First-principles data

formula	space group	system	observed	functional	remark	result
B2 Fe1 Ni1	I$\bar{4}$m2	-	-	MS2	-	net spin moment 0.3 μB per atom
YAlBN3	P3m1	-	-	r2SCAN+rVV10	-	average electron effective mass 0.26 m_0
Sc5Al3N8	P-6m2	P-6m2 order with 75% unlike pairs	-	PBE0	-	computed E$_g$^dir 4.000 eV
Mo1 Se8 W3	Pmm2	+1.5% biaxial strain in the (010) plane	-	PBE+D3(BJ)	doubtful	average electron effective mass 0.74 m_0
Re1 S1 Se3 W1	-	isolated sheet	-	DFT-r2SCAN	-	near-Fermi-level density of states (DOS, window half-width ≈ 0.2 eV) 0.388 states/eV per atom
Ge1 Si1 Ti2	C2/m	+2% biaxial strain in the (001) plane, other dimensions held	-	DFT-r2SCAN	without LO-TO splitting	highest phonon wavenumber at q = 0 (without LO–TO splitting) 324 cm^-1
Al5 In1 N6	C2/m	-	-	DFT-PBEsol	-	average of the 6 shortest interatomic distances from the Al site 2.065 angstrom
Mo1 Nb1 Se8 W2	Imm2	-	-	PBE+D3(BJ)	-	atomic volume 20 Å^3/atom
Al1 In1 N2	Cm	-	-	DFT-PBEsol	without LO-TO splitting	highest phonon wavenumber at q = 0 (without LO–TO splitting) 741 cm^-1
Bi2 S1 Te2	-	isolated sheet	-	PBE+rVV10L	-	VBM depth below vacuum 5.5 eV
Br2 F2 Ti1	Cmmm	+0.8% biaxial strain in the (010) plane	-	MACE-MPA-0+D3(BJ) (machine-learned potential)	without LO-TO splitting	highest phonon wavenumber at q = 0 (without LO–TO splitting) 334 cm^-1
Bi1 Sb1 Sn1 Te4	-	isolated sheet	-	HSE06@PBE	-	VBM depth below vacuum 5.2 eV
Al3 Ga1 In2 N6	P31m	+2.4% uniaxial strain along [0001]	-	RPBE	-	average electron effective mass 0.17 m_0
GaAl2PAs2	P3m1	at 3 GPa	-	GLLB-SC	-	computed E$_g$^dir 2.579 eV
C1 Ge1 Si2	P3m1	+3% biaxial strain in the (0001) plane	-	PET-OMAD-S (machine-learned potential)	-	atomic volume 16 Å^3/atom
rutile TiO2	P42/mnm	-	static permittivity 100 (rutile, static)	DFT-PBEsol	doubtful	static dielectric constant κ 440
PbO (lead monoxide)	-	isolated sheet	-	MS2	-	VBM depth below vacuum 4.8 eV
Pt3 S2 Se4	C2/m	-1.6% uniaxial strain along [010]	-	DFT (LDA)	-	near-Fermi-level density of states (DOS, window half-width ≈ 0.2 eV) 0.157 states/eV per atom
Al1 B2 In3 P6	Cm	-	-	DFT-PBE	doubtful	average electron effective mass 0.35 m_0
TiPd6Ge3Si3	P-6m2	-	-	DFT-PBEsol	-	atomic volume 15 Å^3/atom
Co1 Ru1	Pm	-0.75% biaxial strain in the (001) plane	-	DFT-PBEsol	-	computed bandgap energy 0.0 eV
Cd2 Co3 O5	I$\bar{4}$m2	-	-	DFT-PBEsol	-	atomic volume 13 Å^3/atom
Mg1 O6 Sn2 Zn1	R3	-	-	BLYP	-	ΔH$_f$ -1.8 eV/atom
Cu1 S2 Sc1	P3m1	-1.6% uniaxial strain along [0001]	unstrained Cu1 S2 Sc1 (P3m1): volume 18.40 Å³/atom (diffraction)	MACE-MPA-0 (machine-learned potential)	-	atomic volume 18 Å^3/atom